DFT results

According to DFT-PBE, Cd4Mg3Te8Zn in #119 (at 1.5 GPa) has a theoretical smallest direct gap of 1.405 eV.
At the DFT-r2SCAN level, FH2La in #191 (+1.6% uniaxial strain along [11-20]) shows a theoretical smallest direct gap of 2.784 eV.
At the HSE06+D3(BJ) level, B3PSb2 in #156 (+2% biaxial strain in the (0001) plane, other dimensions held) shows a theoretical smallest direct gap of 1.371 eV.
At the WC level, Al2AsSb in P3m1 shows a theoretical smallest direct gap of 0.517 eV.
According to DFT-PBE, HfZr2GeO8 in P-4m2 has a theoretical smallest direct gap of 1.005 eV.
According to WC, orthorhombic FeTe2 (remark: doubtful: the gap is so narrow that the bands may be crossed or inverted) has a theoretical smallest direct gap of 0.594 eV.
According to vdW-DF-cx, O5TiW in #107 has a theoretical smallest direct gap of 0.658 eV.
At the DFT-HSE06 level, Se4TiZr in #11 shows a theoretical smallest direct gap of 0.933 eV.
At the HSE06@PBE level, NbO8TaY2 in #21 shows a theoretical smallest direct gap of 4.012 eV.
According to DFT-PBEsol, IrPS in #31 (remark: doubtful) has a theoretical smallest direct gap of 1.569 eV.
According to optB88-vdW+U, AuCuHgI4 in #16 (on the lattice of AgCuHgI4) has a theoretical smallest direct gap of 0.533 eV.
At the DFT (LDA) level, BiI3 in #12 shows a theoretical smallest direct gap of 2.181 eV. Measurements on BiI3 (R-3) find a smallest direct gap of 1.96 eV (single crystal, spectroscopic ellipsometry).
At the rSCAN level, CdCsSe3Y in #63 (+2% biaxial strain in the (010) plane, other dimensions held) shows a theoretical smallest direct gap of 2.551 eV. When CdCsSe3Y (Cmcm) is measured, the optical gap is 2.54 eV (for light along the 11.1 Å axis, at an unstated temperature, by optical absorption, on a single crystal).
At the B3LYP level, CdHg2Te3 in #44 shows a theoretical smallest direct gap of 0.773 eV.
At the HSEsol level, SiO2 in Ima2 shows a theoretical smallest direct gap of 7.719 eV. Experimentally, SiO2 (P42/mnm) has an optical gap of 8.75 eV (single crystal, 290 K, optical absorption threshold).
At the DFT-PBEsol level, As2O8Zn3 in #15 shows a theoretical smallest direct gap of 2.212 eV.